Calculated properties

| Formula | Symmetry | Case | Theory | Remark | Result | experimental value |
|---|---|---|---|---|---|---|
| trigonal SnSi5 | P31m | - | GFN1-xTB (tight binding) | - | lowest Γ-point phonon frequency excluding acoustic modes (imaginary reported as negative) 62.38 1/cm | - |
| Mg3Al2S6 | R3 | - | SevenNet-l3i5 (machine-learned potential) | - | lowest Γ-point phonon frequency excluding acoustic modes (imaginary reported as negative) 79.28 1/cm | - |
| zinc-blende GaN | F-43m | +1.5% biaxial strain in the (001) plane, other dimensions held | PBE | - | lowest Γ-point phonon frequency excluding acoustic modes (imaginary reported as negative) 491.8 1/cm; mean high-frequency relative permittivity 6.385; n_avg (long-wavelength limit, mean over directions) 2.527 | unstrained GaN (zincblende, F-43m): electronic permittivity 5.3 (300 K), refractive index 2.5 (at 413 nm) |
| trigonal AlGaIn6N8 | P3m1 | - | MACE-MPA-0 (machine-learned potential) | - | lowest Γ-point phonon frequency excluding acoustic modes (imaginary reported as negative) 77.99 1/cm | - |
| rhombohedral TiBaO3 | R3m | +3% equibiaxial strain in (0001), other strain components zero | PBEsol | - | lowest Γ-point phonon frequency excluding acoustic modes (imaginary reported as negative) 136.6 1/cm; mean high-frequency relative permittivity 5.528; n_avg (long-wavelength limit, mean over directions) 2.351; Δn (n_e − n_o) -0.174 | unstrained TiBaO3 (P4mm): size of the birefringence 0.056 (single crystal, at 546 nm, 298 K); unstrained TiBaO3 (phase not stated): refractive index 2.4 (single crystal, at 589 nm, described as isotropic); unstrained TiBaO3 (tetragonal perovskite, P4mm): electronic permittivity 5.3 (single crystal, ellipsometry) |
| CdHgTe2 | P3m1 | -3% uniaxial strain along [11-20], other dimensions held | Stillinger-Weber (force field) | - | lowest Γ-point phonon frequency excluding acoustic modes (imaginary reported as negative) 44.88 1/cm | - |
| VAl | P-6m2 | +4.5% biaxial strain in the (0001) plane | PBEsol | - | lowest Γ-point phonon frequency excluding acoustic modes (imaginary reported as negative) 202.6 1/cm | - |
| Sc2PCl | Fmmm | - | SevenNet-0 (machine-learned potential) | doubtful: it relaxed to a cell whose proportions differ from the given one's by over 8% | lowest Γ-point phonon frequency excluding acoustic modes (imaginary reported as negative) -110.6 1/cm | - |
| orthorhombic NiPt2VSi2 | Pmc2_1 | - | SevenNet-0 (machine-learned potential) | - | lowest Γ-point phonon frequency excluding acoustic modes (imaginary reported as negative) -39.74 1/cm | - |
| monoclinic PaOBr3 | C2/m | - | r²SCAN+D3(BJ) | - | lowest Γ-point phonon frequency excluding acoustic modes (imaginary reported as negative) 24.91 1/cm | - |
| hexagonal TiZrN2 | P-6m2 | (0001) in-plane biaxial strain of -0.75% | r2SCAN | - | lowest Γ-point phonon frequency excluding acoustic modes (imaginary reported as negative) 209.8 1/cm | - |
| tetragonal CoO | P4_2/mmc | - | LDA | - | lowest Γ-point phonon frequency excluding acoustic modes (imaginary reported as negative) 194.3 1/cm | - |
| L12 Fe3Ge | - | - | BLYP | - | lowest Γ-point phonon frequency excluding acoustic modes (imaginary reported as negative) 172.9 1/cm | - |
| NaSi2N3 | Cmc21 | -2.4% uniaxial strain along [010], other dimensions held | PBEsol | - | lowest Γ-point phonon frequency excluding acoustic modes (imaginary reported as negative) 204.2 1/cm; mean high-frequency relative permittivity 4.178; n_avg (long-wavelength limit, mean over directions) 2.044 | - |
| monoclinic BiAuP2O7 | C2 | - | MACE-MPA-0 (machine-learned potential) | - | lowest Γ-point phonon frequency excluding acoustic modes (imaginary reported as negative) 58.01 1/cm | - |
| HfSSe | - | isolated sheet | MACE-MPA-0 (machine-learned potential) | - | lowest Γ-point phonon frequency excluding acoustic modes (imaginary reported as negative) 115.7 1/cm | - |
| rhombohedral WNb3TaC5 | R3m | - | PET-MAD-S 1.6 (machine-learned potential) | - | lowest Γ-point phonon frequency excluding acoustic modes (imaginary reported as negative) 63.91 1/cm | - |
| orthorhombic TaBiBa2O6 | Pmm2 | - | revPBE | - | lowest Γ-point phonon frequency excluding acoustic modes (imaginary reported as negative) -79.40 1/cm | - |
| hexagonal BP | P6_3mc | 10 GPa | r²SCAN+D4 | - | lowest Γ-point phonon frequency excluding acoustic modes (imaginary reported as negative) 220.4 1/cm; mean high-frequency relative permittivity 8.674 | BP (F-43m) at ambient pressure: electronic permittivity 7.8 (300 K) |
| β-WSi2 | - | (11-20) in-plane biaxial strain of +2% | PET-MAD-S 1.6 (machine-learned potential) | - | lowest Γ-point phonon frequency excluding acoustic modes (imaginary reported as negative) 144.4 1/cm | - |
| trigonal Al2Ga6PAs7 | P3m1 | - | GFN1-xTB (tight binding) | - | lowest Γ-point phonon frequency excluding acoustic modes (imaginary reported as negative) 25.28 1/cm | - |
| tetragonal GaInN2 | P-4m2 | (001) in-plane biaxial strain of +1% | r²SCAN+D4 | - | lowest Γ-point phonon frequency excluding acoustic modes (imaginary reported as negative) 153.6 1/cm | - |
| tetragonal VTiO4 | I-4m2 | - | PET-OMat-S (machine-learned potential) | - | lowest Γ-point phonon frequency excluding acoustic modes (imaginary reported as negative) 90.00 1/cm | - |
| Nb3Al3C5 | P63/mmc | - | PBEsol | - | lowest Γ-point phonon frequency excluding acoustic modes (imaginary reported as negative) 57.35 1/cm | - |
| 2H-SiC | - | -1% uniaxial strain parallel to [0001] | Tersoff (force field) | - | lowest Γ-point phonon frequency excluding acoustic modes (imaginary reported as negative) 341.5 1/cm | - |
| Fe3Pt3PdNi5 | Pm | - | PET-OMat-S (machine-learned potential) | - | lowest Γ-point phonon frequency excluding acoustic modes (imaginary reported as negative) 78.40 1/cm | - |
| wurtzite BAs | P63mc | +2% biaxial strain in the (0001) plane | PBE | - | lowest Γ-point phonon frequency excluding acoustic modes (imaginary reported as negative) 131.5 1/cm; mean high-frequency relative permittivity 9.826; n_avg (long-wavelength limit, mean over directions) 3.135 | unstrained BAs (zincblende, F-43m): refractive index 3.04 (at 908 nm) |
| hexagonal ZnMgO2 | P-6m2 | -0.8% uniaxial strain parallel to [0001] | revPBE+D3(BJ) | - | lowest Γ-point phonon frequency excluding acoustic modes (imaginary reported as negative) 191.9 1/cm | - |
| tetragonal YGe2NbO8 | I-4 | - | PBE | - | lowest Γ-point phonon frequency excluding acoustic modes (imaginary reported as negative) 126.7 1/cm | - |
| cubic perovskite CdCsF3 | Pm-3m | +3% equibiaxial strain in (111), other strain components zero | PBE | - | lowest Γ-point phonon frequency excluding acoustic modes (imaginary reported as negative) 58.34 1/cm; mean high-frequency relative permittivity 2.576; n_avg (long-wavelength limit, mean over directions) 1.605; Δn (n_e − n_o) -0.003 | - |
| 2H delafossite AlCuO2 | - | 12 GPa | PBEsol | - | lowest Γ-point phonon frequency excluding acoustic modes (imaginary reported as negative) 64.74 1/cm; mean high-frequency relative permittivity 5.818 | AlCuO2 (R-3m) at ambient pressure: electronic permittivity 3.6 (single crystal, along c, refractive index from interference fringes) |
| β-GaSe | P6_3/mmc | - | PBE+D3(BJ) | - | lowest Γ-point phonon frequency excluding acoustic modes (imaginary reported as negative) 19.09 1/cm | - |